r²SCAN gives BaMn3Se4 [Ama2, no. 40] a mean atomic volume of 27.9 Å³/atom.
r²SCAN predicts that Sr5O4 [P4/nmm, no. 129] has a mean atomic volume of 20.6 Å³/atom.
r²SCAN predicts that Li3O [P-3m1, no. 164] has a mean atomic volume of 11.4 Å³/atom.
r²SCAN gives Ta6Co6Si [P6_3/mmc, no. 194] a mean atomic volume of 13.4 Å³/atom.
r²SCAN gives AlN (aluminum nitride) [Pnma, no. 62] (non-spin-polarized) a mean atomic volume of 11.8 Å³/atom. When AlN (P63mc) is measured, the volume is 10.43 Å³/atom (diffraction).
r²SCAN gives Mg17Ni8Al8SiO17 [P4/mmm] a mean atomic volume of 10.2 Å³/atom.
r²SCAN gives Ca15B8 [P-62m] (no spin) a mean atomic volume of 32.8 Å³/atom.
r²SCAN predicts that InAlSn [Pmma, no. 51] has a mean atomic volume of 23.4 Å³/atom.
r²SCAN predicts that AlB3C3 [P2_1/c, no. 14] has a mean atomic volume of 9.2 Å³/atom.
r2SCAN+U gives CuPtO2 [Pmna, no. 53] a mean atomic volume of 11.8 Å³/atom.
r²SCAN predicts that Hf2SiO6 [P2/c] has a mean atomic volume of 11.8 Å³/atom.
r²SCAN predicts that CaCo2AlSi2 [Cmcm, no. 63] has a mean atomic volume of 14.8 Å³/atom.
r²SCAN predicts that WMo2N6 [P-1, no. 2] has a mean atomic volume of 14.7 Å³/atom.
r²SCAN gives Al2RuO6 [P4_2/mnm, no. 136] a mean atomic volume of 9.4 Å³/atom.
r2SCAN+rVV10 predicts that SrCaCl4F16 [P422, no. 89] has a mean atomic volume of 15.7 Å³/atom.
r²SCAN predicts that Ni2VSb [P63/mmc] has a mean atomic volume of 14.3 Å³/atom.